Computed values

Task: estimate the PBE result for rhombohedral Al1 In1 O3 in R3c.
Answer: electron effective mass 0.27 electron masses

Task: estimate the r2SCAN result for v_Ge^0 in orthorhombic ordered PtGe0.5Si0.5 in Pmc2_1 (32-atom simulation cell).
Answer: density of states within about 0.4 eV of the Fermi level 0.235 states/eV per atom

Task: estimate the PBEsol result for monoclinic Ag1 Al3 Cu4 Pt2 in Cm.
Answer: density of states within about 0.2 eV of the Fermi level 0.387 states/eV per atom

Q: What does PBE give for YNbO4 in P21?
A: The lowest optical phonon at the zone centre (negative if imaginary) is 99.72 cm⁻¹ and the mean electronic relative permittivity is 5.412.

Q: What does LAK give for PtPdCo2Si4 in Pm (remark: doubtful: it includes the strain energy of another functional's geometry)?
A: The formation energy is -0.34 eV per atom.

Task: estimate the PBE+D3(BJ) result for rhombohedral bismuth triiodide.
Answer: electron effective mass 0.49 electron masses

Q: What does PET-MAD-S 1.6+D3(BJ) (machine-learned potential) give for rhombohedral ordered In0.5Ga0.5Se0.5Te0.5 in R3m?
A: The formation energy is -0.55 eV per atom.

Task: estimate the PW91 result for the (11-20) surface plane of hexagonal ordered Ta0.5Nb0.5C in P-6m2 (9.1 Å thin film).
Answer: work function 3.95 eV

Q: What does rSCAN give for cubic Fe3 N1 Ti1 in Pm-3m (remark: doubtful)?
A: The magnetic moment is 1.00 μB per atom.

Q: What does r2SCAN give for v_N^0 in hexagonal C1 N2 Nb3 in P-6m2 (24-atom simulation cell)?
A: The density of states within about 0.4 eV of the Fermi level is 0.349 states/eV per atom.

Q: What does HSE06@PBE give for a sheet of α-PtO2 in P-3m1 (4 layers)?
A: The computed band gap is 2.91 eV.
As measured, PtO2 (P-3m1) has a band gap of 1.8 eV (nanostructure, quoted from Jin et al.).

Task: estimate the PBE result for a neutral Sn vacancy in normal spinel Zn2SnO4 in Fd-3m (28-atom cell, from the pure elements).
Answer: formation energy 8.35 eV

Task: estimate the r2SCAN result for Bi_Se in defect chalcopyrite mercury gallium selenide (dopant: Bi, 5%).
Answer: net spin moment of the cell 1 μB and largest spin moment on one atom 0.193 μB

Q: What does PBE give for the (11-20) surface plane of rhombohedral ordered Cd0.6Hg0.4S0.8Se0.2 in R3m (8.5 Å thin film)?
A: The mean distance to the nearest neighbour is 2.519 Å, the distance between the film's outermost nuclei is 7.077 Å and the shortest distance between two atoms is 2.486 Å.

Task: estimate the PBE0@PBE result for the (11-20) surface plane of trigonal As2 Ga3 P1 in P3m1 (5.9 Å thin film).
Answer: computed smallest direct gap 1.932 eV

Task: estimate the rVV10 result for monoclinic Ge1 Sb2 Se2 Te2 in Cm.
Answer: formation energy -0.16 eV per atom

Task: estimate the PBE result for a (001) film of Rh (about 12 Å thick).
Answer: lattice constant a 2.708 Å, mean distance to the nearest neighbour 2.671 Å and height between the outermost atoms 9.433 Å

Q: What does HSE06@PBE give for tetragonal Cd1 S3 Zn2 in I-4m2?
A: The computed band gap is 2.56 eV.

Task: estimate the LDA result for the (100) surface plane of orthorhombic Cu2 Y1 in Imma (4.2 Å thin film).
Answer: work function 3.97 eV

Task: estimate the PBEsol result for Mo_W^0 in tetragonal ordered W0.25Mo0.75 in P4/mmm (32-atom simulation cell).
Answer: mean outward shift of the defect site's first shell of neighbours -0.003 Å and largest shift of a host atom 0.003 Å

Task: estimate the r²SCAN+D3(BJ) result for monoclinic As7 Sb1 in Pm (remark: doubtful).
Answer: density of states within about 0.4 eV of the Fermi level 0.108 states/eV per atom

Task: estimate the r2SCAN result for Mg3CdCu8 in P-4m2.
Answer: density 6.807 g/cm³, mean distance to the nearest neighbour 2.594 Å, lattice constant a 4.936 Å, lattice constant c 6.946 Å, mean distance from Mg to its 16 nearest neighbours 2.920 Å and mean distance from Cd to its 16 nearest neighbours 2.925 Å

Task: estimate the WC result for hexagonal Cu1 Sb1 Sr1 in P6_3/mmc.
Answer: volume 25.4 Å³ per atom

Q: What does PBE give for the (11-20) surface plane of hexagonal ordered W0.25Mo0.75N in P-6m2 (4.3 Å thin film) (remark: doubtful: it includes the strain energy of another functional's geometry)?
A: The surface energy is 2.47 J/m².